First-principles data

We ran DFT-PBE on hexagonal zinc telluride [P63mc] (+0.8% (0001) biaxial strain) (remark: doubtful) and found that its mean electronic relative permittivity is 8.841. In experiments on unstrained ZnTe (F-43m), the electronic permittivity is 7.28. When rock-salt PbSe [Fm-3m] (+1% biaxial strain in the (111) plane, other dimensions held) is calculated with DFT-PBEsol, the energy relative to the unstrained cell is 1.982 meV/atom and the mean in-plane stress, positive in tension is 1.138 GPa. We ran PET-MAD-S 1.6 (machine-learned potential) on Hf2ZrTiO8 [P2] (+2% biaxial strain in the (001) plane) and found that its volume is 13.6 Å³/atom. We ran PBE+D3(BJ) on Mo2SSe2Te [P3m1] (strained +2.25% in shear between [11-20] and [0001]) and found that its energy relative to the unstrained cell is 0.713 meV/atom and its shear stress is 0.502 GPa. We ran PET-OMAD-S (machine-learned potential) on sulvanite-type copper tantalum telluride (remark: without LO-TO splitting) and found that its highest zone-center phonon is 220 cm-1. We ran MACE-MPA-0 (machine-learned potential) on CaSrHf2O6 [Amm2] and found that its formation energy is -3.48 eV/atom. When cubic palladium diselenide is calculated with DFT-PBE, the lattice constant a is 6.268 Å, the density is 7.131 g/cm³ and the mean distance to the nearest neighbour is 2.499 Å. In the lab, PdSe2 (distorted pyrite-type orthorhombic, Pbca) shows a density of 6.77 g/cm³. When Ti2SiGe [Pmmm] (+3% shear strain between [010] and [001]) is calculated with DFT-PBEsol, the calculated band gap is 0.00 eV. We ran DFT-PBE on KW3O9 [P6mm] (+2.4% uniaxial strain along [0001], other dimensions held) and found that its density of states within about 0.4 eV of the Fermi level is 0.131 states/eV per atom, its energy relative to the unstrained cell is 12.21 meV/atom and its uniaxial stress, positive in tension is 11.31 GPa. When CoNi2Si6 [Immm] (+1% uniaxial strain along [100]) is calculated with DFT-PBEsol, the volume is 12.8 Å³/atom. When Co2Ni3Si10 [Immm] (+1.5% uniaxial strain along [100]) is calculated with SevenNet-l3i5 (machine-learned potential), the volume is 13.1 Å³/atom. When SnGeSi2O8 [Imm2] (+2% (001) biaxial strain) is calculated with DFT-PBEsol, the longest distance from O to its first shell of neighbours is 2.049 Å and the strain normal to the (001) plane is -1.050 %.